Computed values

At the PBE+D3(BJ) level, AuGaSTe (space group R3m) shows an average volume per atom of 25.5 Å³ per atom.
According to GFN1-xTB (tight binding), ordered W0.75Mo0.25S1.25Se0.75 (space group Pm) (remark: doubtful: it relaxed to a cell whose proportions differ from the given one's by over 8%) has an average volume per atom of 17.8 Å³ per atom.
At the SevenNet-0 (machine-learned potential) level, ordered SrHf0.5Ti0.5O3 (space group Amm2) (ε_biax = +1% in the (001) plane) shows an average volume per atom of 13.6 Å³ per atom.
At the DFT-LDA level, ordered Ga0.5Al0.5Sb (space group R3m) shows an average volume per atom of 28.1 Å³ per atom.
At the DFT (PBE) level, W2MoO9 (space group Cmmm) shows an average volume per atom of 14.0 Å³ per atom.
According to SevenNet-0 (machine-learned potential), VRu2TaO8 (space group Cmm2) has an average volume per atom of 11.1 Å³ per atom.
According to DFT (PBEsol), CoGe (space group Pnma) has an average volume per atom of 12.6 Å³ per atom.
According to PBE+rVV10L, WSeTe (space group P3m1) (under 2 GPa) has an average volume per atom of 22.1 Å³ per atom.
According to DFT (PBE), zinc-blende ZnSe has an average volume per atom of 23.6 Å³ per atom. Experiment gives it a volume of 22.55 Å³/atom (diffraction).
According to PET-OMat-S (machine-learned potential), pretulite (scandium phosphate) (ε_biax = +1% in the (001) plane) has an average volume per atom of 11.0 Å³ per atom. Experiment gives unstrained ScPO4 (I41/amd) a volume of 10.50 Å³/atom (diffraction).
According to MACE-MPA-0 (machine-learned potential), rock-salt potassium hydride has an average volume per atom of 22.6 Å³ per atom. As measured, it has a volume of 23.15 Å³/atom (diffraction).
At the PBE+D3 level, BaGaGeH (space group P3m1) (+1.5% biaxial strain in the (11-20) plane) shows an average volume per atom of 22.2 Å³ per atom.
At the DFT (PBE) level, Cs2TiCl6 (space group Fm-3m) shows an average volume per atom of 33.1 Å³ per atom. In the lab, it shows a volume of 29.64 Å³/atom (diffraction).
According to PET-OMAD-S (machine-learned potential), MgLaTl (space group P-62m) (under uniaxial strain of -0.8% in the [11-20] direction) has an average volume per atom of 27.3 Å³ per atom. Measurements on unstrained MgLaTl (P-62m) find a volume of 28.07 Å³/atom (diffraction).
At the SevenNet-l3i5 (machine-learned potential) level, AgAsSe2 (space group R-3m) (at 1 GPa) shows an average volume per atom of 21.6 Å³ per atom. Measurements on AgAsSe2 (R-3m) at ambient pressure find a volume of 22.54 Å³/atom (diffraction).
At the DFT (PBEsol) level, PbSi3CGe3 (space group Pmm2) (ε_biax = +2% in the (100) plane) shows an average volume per atom of 20.0 Å³ per atom.
At the DFT (PBEsol) level, PbZnTe2 (space group I4/mcm) (under 4 GPa) shows an average volume per atom of 25.3 Å³ per atom.
At the DFT (PBE) level, rock-salt yttrium arsenide (space group Fm-3m) (under uniaxial strain of -2.25% in the [001] direction) shows an average volume per atom of 24.3 Å³ per atom. Experiment gives unstrained YAs (Fm-3m) a volume of 24.21 Å³/atom (diffraction).
At the MACE-MPA-0 (machine-learned potential) level, Bi2RuFeO6 (space group Pmm2) shows an average volume per atom of 14.6 Å³ per atom.
According to DFT (PBE), CrTiN2 (space group P4/mmm) (under uniaxial strain of -3% in the [001] direction) has an average volume per atom of 9.1 Å³ per atom.
According to LAK, zinc-blende aluminum phosphide (under uniaxial strain of -1.5% in the [001] direction) has an average volume per atom of 20.6 Å³ per atom.
At the MACE-MPA-0 (machine-learned potential) level, PtCoNi6 (space group P4/mmm) shows an average volume per atom of 11.6 Å³ per atom.
At the CHGNet 0.3.0 (machine-learned potential) level, ceria (CeO2) (space group Fm-3m) shows an average volume per atom of 13.6 Å³ per atom. As measured, it has a volume of 13.18 Å³/atom (298 K, diffraction).
At the PBE+D3(BJ) level, ilmenite-type cadmium metastannate shows an average volume per atom of 13.4 Å³ per atom.